DFT results

[DFT (PBE)] Eu2AlF7 (space group P21/c): formation energy = -3.7 eV/atom
[r²SCAN+rVV10] cubic SiAs2: formation energy = 0.0 eV/atom; vs measured: SiAs2 (Pbam): formation enthalpy = -11.1 kJ/mol (298 K, direct synthesis drop calorimetry)
[r2SCAN meta-GGA] NaLaW2O8 (space group I-4): formation energy = -2.8 eV/atom
[r²SCAN+rVV10] Na2PtBr6 (space group R-3): formation energy = -1.0 eV/atom; vs measured: Na2PtBr6 (phase not stated): formation enthalpy = -221.8 kcal/mol (298 K)
[r2SCAN meta-GGA] Fe2Na4SiAs4 (space group I-42m, no. 121): formation energy = -0.3 eV/atom
[DFT (PBE)] Os5Nb3Si4 (space group Pm, no. 6): formation energy = -0.5 eV/atom
[r2SCAN meta-GGA] Y3Sc2Al5B20 (space group C2/m): formation energy = -0.5 eV/atom
[r2SCAN meta-GGA] CrRe3B2 (space group Fmm2): formation energy = -0.3 eV/atom
[r2SCAN meta-GGA] Ir8YLuB8 (space group P-4m2, no. 115): formation energy = -0.5 eV/atom
[r²SCAN+rVV10] CaMnNH (space group P4/nmm): formation energy = -0.7 eV/atom
[r²SCAN+rVV10] diaspore-type ScO2H: formation energy = -2.9 eV/atom; vs measured: ScO2H (orthorhombic): formation enthalpy = -1093.3 kJ/mol (298 K)
[r²SCAN+D4] NO2 (space group P31): formation energy = -0.1 eV/atom
[r2SCAN meta-GGA] GdAgCs2Br6 (space group Fm-3m, no. 225): formation energy = -1.8 eV/atom
[r2SCAN meta-GGA] TaGdSr2O6 (space group I4/m, no. 87): formation energy = -3.4 eV/atom
[r²SCAN+U] FeMnLa2O6 (space group R-3, no. 148): formation energy = -2.9 eV/atom
[DFT (PBE)] Ir2U2Ge3Sb (space group Immm, no. 71): formation energy = -0.4 eV/atom
[r2SCAN meta-GGA] SnInBa (space group P63/mmc, no. 194): formation energy = -0.7 eV/atom
[DFT (PBE)] wulfenite (PbMoO4) (space group I41/a): formation energy = -1.8 eV/atom; vs measured: formation enthalpy = -1051.9 kJ/mol (wulfenite, 298.15 K)
[optB86b-vdW] CsKPtTe2 (space group Cmcm): formation energy = -0.7 eV/atom
[r2SCAN meta-GGA] LaCaCs2Br6 (space group R3m, no. 160): formation energy = -2.1 eV/atom
[r2SCAN meta-GGA] Sn4RhLa2 (space group Amm2, no. 38): formation energy = -0.8 eV/atom
[r2SCAN meta-GGA] ThCoSi3 (space group I4mm): formation energy = -0.6 eV/atom
[HSE06 hybrid DFT] NaMgAs (space group P4/nmm): formation energy = -0.7 eV/atom
[HSE06 hybrid DFT] AuBaI3 (space group P4/nmm, no. 129): formation energy = -1.2 eV/atom
[r²SCAN+rVV10] Ca3S2Br2 (space group R-3m, no. 166): formation energy = -2.4 eV/atom
[r2SCAN meta-GGA] Ag2GdGe2 (space group I4/mmm, no. 139): formation energy = -0.4 eV/atom
[r2SCAN meta-GGA] TiMn2Pt3Sb3 (space group Imm2): formation energy = -0.7 eV/atom
[r²SCAN+rVV10] SnGa2S4 (space group P3m1, no. 156): formation energy = -0.7 eV/atom
[DFT (PBE)] InErBa2Se3S2 (space group Cmc21, no. 36): formation energy = -1.7 eV/atom
[r²SCAN+D4] C2H2NI (space group C2/m, no. 12): formation energy = 0.0 eV/atom
[r2SCAN meta-GGA] AlFe4V2Si (space group R-3m, no. 166): formation energy = -0.3 eV/atom
[r2SCAN meta-GGA] Na2ClO4F (space group Ima2, no. 46): formation energy = -1.2 eV/atom